DFT results

| formula | symmetry | system | method | remark | result | experimental value |
|---|---|---|---|---|---|---|
| MgSnN2 | Pna21 | (100) surface, 11.8 Å film | HISS | - | calculated bandgap 1.81 eV | bulk MgSnN2 (alloy, Fm-3m): band gap = 2.3 eV |
| tetragonal Rh$_3$Pt(110) surface | P4/mmm | 3.8 Å film | TASK | doubtful | N(E) within ~0.2 eV of E$_F$ 1.991 states/eV per atom | - |
| orthorhombic Ti$_3$C$_2$N(010) surface | Immm | 4.3 Å film | HSE | - | N(E) within ~0.2 eV of E$_F$ 0.199 states/eV per atom | - |
| triclinic ordered Sn$_{0.5}$Ge$_{0.5}$ | P-1 | neutral vacancy on the Sn sublattice (VSn) (site 2 of 3), 24-atom cell | optPBE-vdW | - | N(E) within ~0.4 eV of E$_F$ 0.149 states/eV per atom | - |
| tetragonal Co$_2$Ni(100) surface | I4/mmm | 6.1 Å film | r²SCAN | - | specific surface energy 2.51 J/m^2 | - |
| trigonal Ba$_3$Mn$_2$WO$_9$ | P-3m1 | Pt dopant on a Mn site (PtMn), 1 in 4 | r²SCAN | - | length of lattice vector a 5.719 Å; c 7.040 Å; average distance from the dopant site to its 6 nearest neighbors 2.058 Å; volumetric strain based on volume per atom 1.659 % | - |
| tetragonal Sc$_2$TiMnSi$_2$(001) surface | P-4m2 | 14.1 Å film | LDA | doubtful | work function φ 3.06 eV | - |
| rhombohedral InAl$_4$As$_4$Sb | R3m | - | SCAN0 | - | calculated maximum bandgap in the neighbourhood of the Fermi energy 2.141 eV; calculated HOMO-LUMO gap 2.141 eV | - |
| hexagonal Au$_5$Ag | P-6m2 | - | r²SCAN | doubtful | N(E) within ~0.4 eV of E$_F$ 0.307 states/eV per atom | - |
| tetragonal Mg$_2$CdZn$_2$Te$_5$ | I-4m2 | Ag dopant on a Mg site (AgMg), 1 in 10 | HSE | doubtful: it includes the strain energy of another functional's geometry | substitution energy E$_{sub}$ 2.75 eV | - |
| tetragonal Li$_2$SrSnSe$_4$(100) surface | I-42m | 7.0 Å film | HISS+SOC | - | valence band maximum below the vacuum level 7.16 eV | - |
| orthorhombic Zr$_3$AlN(110) surface | Cmcm | 6.4 Å film | BEEF-vdW | - | N(E) within ~0.2 eV of E$_F$ 1.040 states/eV per atom | - |
| cubic ZrPdNiSn | F-43m | neutral vacancy on the Sn sublattice (VSn), 32-atom cell | GGA-PBEsol | - | N(E) within ~0.4 eV of E$_F$ 0.517 states/eV per atom | - |
| orthorhombic BaYb$_2$NiO$_5$(100) surface | Immm | 5.5 Å film | GGA-PBEsol | - | average nearest-neighbor distance ⟨d$_{NN}$⟩ 2.131 Å; film thickness (nucleus to nucleus) 4.277 Å; min. internuclear distance 1.861 Å | - |
| tetragonal YTaGe | P4/nmm | In dopant on a Ge site (InGe), 1 in 8 | r²SCAN | - | substitution energy E$_{sub}$ 1.55 eV | - |
| perovskite BiRhO$_3$(001) surface | - | 10.6 Å film | mBEEF | doubtful: the cells may differ in a second way, such as a distortion that only some of them made, so their differences needn't come from the stated change | valence band maximum below the vacuum level 5.00 eV | - |
| Sn2Ge5 | P-1 | P substituting for Ge (site 2 of 5), 1 in 20 | optB86b-vdW | doubtful: it includes the strain energy of another functional's geometry | substitution energy E$_{sub}$ 0.38 eV | - |
| InSbO3 | R-3 | sheet, 2 layers | rev-vdW-DF2 | doubtful | electron effective mass m* 1.89 m_e | - |
| orthorhombic AgInHfS$_4$ | Imma | Cd dopant on an In site (CdIn), 1 in 4 | GGA-PBEsol | - | substitution energy E$_{sub}$ 0.94 eV | - |
| orthorhombic Sc$_2$Te$_3$(010) surface | Immm | 8.7 Å film | r²SCAN | - | valence band maximum below the vacuum level 5.28 eV | - |
| Heusler LiNi$_2$Ge | - | Mn dopant on a Ni site (MnNi), 1 in 16 | HSE | doubtful: the cells may be in different spin or electronic states, so their differences needn't come from the stated change | N(E) within ~0.4 eV of E$_F$ 0.191 states/eV per atom; total spin magnetic moment of the cell 14.45 μB | - |
| tetragonal Sc$_2$HfP$_2$(100) surface | P4/mbm | 13.8 Å film | GGA-PBEsol | - | work function φ 3.83 eV | - |
| trigonal RbKAg$_2$Te$_2$(11-20) surface | P-3m1 | 7.1 Å film | SG4 | - | calculated bandgap 1.49 eV | - |
| rock-salt ScSe | Fm-3m | - | GGA-PBEsol | - | N(E) within ~0.4 eV of E$_F$ 0.594 states/eV per atom | - |